Simulation summary

With r²SCAN, harmonic, we obtain for rhombohedral K₂O₃Sn₂ a lowest Γ-point optical phonon frequency (r2SCAN, negative if imaginary) of -47 cm^-1, an ω_max(Γ) (r2SCAN, no LO-TO splitting) of 720 cm^-1, a r2SCAN minimum phonon frequency ω_min over cell-doubling modes (< 0 if imaginary) of -48 cm^-1, a wavenumber of the largest imaginary mode at the r²SCAN level (written as negative, 0 if absent) of -48 cm^-1 and a highest lattice vibrational frequency from the r2SCAN meta-GGA of 756 cm^-1.
Calculations on HfMoSb₄ (No. 8) with r²SCAN+rVV10 yield a ρ_calc of 9.24 g cm⁻³, a decomposition energy (negative if stable) of -5 meV per atom, a cohesive energy of the solid of 4.24 eV/atom and a density of states at the Fermi energy of 0.08 per eV per atom.
With r2SCAN, we obtain for neutral V_{Mg} in Au₄GeMg₅ (No. 123) a total magnetic moment change ΔM upon vacancy formation of 0.00 Bohr magnetons.
Calculations on HfN₆Nb₃ (No. 11) with the RPA on formation and cohesion (on r²SCAN's orbitals) yield a RPA energy of formation ΔE_f of -1.07 eV/atom and a cohesive energy in the random-phase approximation of 6.65 eV/atom.
Calculations on Al₂GeN₄Zn (No. 121) with the study of doping limits (r²SCAN, against HSE06's band edges) yield an E_C − E_F at the n-type doping limit of 1.147 eV and a lowest Fermi level attainable by p-type doping, referenced to the VBM of 2.06 eV.
Calculations on BaCuScTe₃ (No. 63) with r²SCAN+rVV10 yield a ρ_calc of 5.99 g cm⁻³, a decomposition energy (negative if stable) of -27 meV per atom and a cohesive energy of the solid of 4.36 eV/atom.
Calculations on ordered Ga₀.₈₇₅Al₀.₁₂₅P (No. 216) with r2SCAN yield a formation energy of -0.55 eV/atom.
Calculations on CNZr₂ (No. 166) with r2SCAN yield an elongation of the equilibrium crystal shape of 1, a flatness of the minimum-surface-energy crystal shape of 1, an area fraction of the dominant facet family in the Wulff shape of 100 %, a mean specific surface energy of the Wulff polyhedron of 1.597 J/m2, an E_form (5 nm NP) of -1.339 eV/atom and an ECS sphericity of 0.81.
Calculations on Mg4Hg11CrS16 (I-42m) with r²SCAN+rVV10 yield a volume per atom of 24.4 Å^3/atom.
Calculations on skutterudite Sn3Ir2S3 (R-3) with r2SCAN yield a ρ_calc of 8.28 g cm⁻³, a decomposition energy (negative if stable) of -48 meV per atom and a cohesive energy of the solid of 4.67 eV/atom. As measured, IrSn1.5S1.5 (alloy, skutterudite-type, ordered anions, R-3) has a density of 8.42 g/cm³ (298 K, X-ray density).
With r2SCAN, we obtain for Beᵢ in AuPt₇ (No. 225) a volume change on inserting one Be atom of 10.9 Å3 and a difference in total cell magnetic moment (with minus without one interstitial Be atom) of 9.7 Bohr magnetons.
With r2SCAN, we obtain for Gd₄NiTe₂ (No. 62) a formation energy of -1.01 eV/atom.
With r2SCAN, we obtain for the (101) surface of Zr2W3Si4 (Pnma) a work function Φ of 3.99 eV.
Calculations on SrPb2Cl6 (Pnma) with r2SCAN yield a ρ_calc of 5.00 g cm⁻³, a decomposition energy (negative if stable) of 5 meV per atom and a cohesive energy of the solid of 3.57 eV/atom.
Calculations on HfSe (No. 187) with r2SCAN yield a magnetic moment per atom of 0.00 μB per atom.
Calculations on AgP₁₅(1 -1 3) (No. 2) with r²SCAN+rVV10 yield a surface formation energy of 0.22 J/m2.
With the study of a defect (r²SCAN+rVV10, against HSE06's band edges), we obtain for Oᵢ in 2H-gallium(II) sulfide an E_form (mid-gap Fermi level, growth conditions favoring the defect) of 0.61 eV and a midgap interstitial formation energy E_form relative to the elemental phase of -2.59 eV.
Calculations on interstitial Na in wolframite-type MgMoO4 (P2/c) with r²SCAN, against HSE06's band edges yield a donor depth below E_c of 0.91 eV and a depth of the defect's deepest level from the nearer band edge of 0.91 eV.
Calculations on Cu2CdS2 (P-3m1) with HSE06 yield a calculated band gap E_g of 1.00 eV.
Calculations on Be₂Ho₂O₇Si (No. 113) with HSE06 (remark: 4f levels left out) yield a calculated direct band gap of 6.92 eV.
With r²SCAN+rVV10, we obtain for As₄Ba₄Si(1 0 0) (No. 218) (remark: may be polar) a surface formation energy of 0.58 J/m2.
With r2SCAN, we obtain for the (01-1) surface of Lu17Al6CrO36 (P1) (remark: may be polar) a surface formation energy of 1.85 J/m2.
With r2SCAN, we obtain for calcium metagermanate (CaGeO₃) (No. 15) a formation energy of -2.50 eV/atom. Experimentally, CaGeO3 (P-1) has a formation enthalpy of -1280 kJ/mol (298 K, thermochemical tables).
Calculations on HfNTa (No. 156) with r2SCAN yield a magnetic moment per atom of 0.00 μB per atom.